AgCuSc₂O₄ in R-3m, (10-14)-oriented surface by r2SCAN+rVV10 -> ionization potential 4.7 eV
ScZr3C2 in P-3m1 by r2SCAN -> shear modulus 70 GPa, Young's modulus 175 GPa
LiMoN₂ in P6₃/mmc by r2SCAN (remark: the magnetic order is undecided) -> largest atomic moment 0.12 μB, magnetisation 0.09 T, size of the spin polarisation at Fermi level 36 %, lead of parallel spins over the best other order 0.0 meV per magnetic atom
Na₄AlSe₃ in C2/m by r2SCAN+rVV10 -> volume 25 Å³ per atom
PbHfO₄ in Cmmm by HSE06 -> calculated least direct gap 2.49 eV
HfGeO₄ (hafnium germanate) in I4₁md by r2SCAN -> bulk modulus 225 GPa [measured: HfGeO4 (I41/a): bulk modulus = 242 GPa (high-pressure angle-dispersive powder X-ray diffraction)]
Ta₂W₃Sn in P4/nmm by r2SCAN -> density 15.61 g/cm³, energy above competing phases 132 meV/atom, cohesive energy 7.15 eV/atom, states at Fermi level 0.63 per eV per atom
Lu2Ge2O7 in P21, interstitial Cl by r2SCAN, against HSE06's band edges -> defect's donor level, below the conduction-band bottom 2.84 eV, defect's deepest level, from the nearer band edge 1.63 eV, defect's acceptor level, above the valence-band top 1.63 eV
TiSiS in P4/nmm by r2SCAN -> density 4.02 g/cm³, energy above competing phases 40 meV/atom, cohesive energy 5.16 eV/atom, states at Fermi level 0.22 per eV per atom
YMg₃BeB₂₇ in Cm by r2SCAN -> shear modulus 184 GPa, Young's modulus 414 GPa
Nb6O in Fddd by PBEsol -> volume 16 Å³ per atom
Zn4Be3H4Te5 in C2 by r2SCAN+rVV10 -> bulk modulus 45 GPa